crystal & symmetry & method & remark & highest zone-center phonon frequency [cm⁻¹] & measured \\
\hline
orthorhombic Bi(CN$_2$)F & Pmmm & HSE06 & without LO-TO splitting & 1962 & - \\
orthorhombic KNaLuF$_5$ & Ama2 & r2SCAN+rVV10 & without LO-TO splitting & 489 & - \\
hexagonal Rb$_2$HfGe$_3$O$_9$ & P6$_3$/m & r2SCAN & without LO-TO splitting & 958 & - \\
tetragonal CdMoTeO$_6$ & P$\bar{4}$2$_1$m & r2SCAN+D4 & without LO-TO splitting & 972 & - \\
trigonal SrAlTcO$_6$ & P312 & r2SCAN & without LO-TO splitting & 791 & - \\
monoclinic NbVO$_5$ & Cc & r2SCAN & without LO-TO splitting & 1012 & - \\
rhombohedral RbPbF$_3$ & R3c & r2SCAN & without LO-TO splitting & 397 & - \\
monoclinic Zn$_2$PoO$_3$Cl$_2$ & P2$_1$/m & r2SCAN+rVV10 & without LO-TO splitting & 705 & - \\
HoCuSnCl6 & P3 & r2SCAN & without LO-TO splitting & 294 & - \\
rhombohedral Ca$_{13}$Mg$_8$Te$_7$O$_{42}$ & R3 & r2SCAN & without LO-TO splitting & 782 & - \\
BaGa2SiS6 & P1 & r2SCAN+rVV10 & without LO-TO splitting & 541 & - \\
tetragonal CsPb$_2$Nb$_3$O$_{10}$ & P4/mmm & HSE06 & without LO-TO splitting & 971 & - \\
hexagonal KGe$_3$TaO$_9$ & P$\bar{6}$c2 & r2SCAN & without LO-TO splitting & 987 & highest zone-centre phonon = 976 cm⁻¹ (powder, Raman) \\
K3Ti2O4F3 & Fmm2 & r2SCAN+rVV10 & without LO-TO splitting & 586 & - \\
tetragonal BaNbO$_2$N & P4mm & PBEsol & without LO-TO splitting & 749 & - \\
cubic MgIn$_2$S$_4$ & Fd$\bar{3}$m & r2SCAN+rVV10 & without LO-TO splitting & 359 & - \\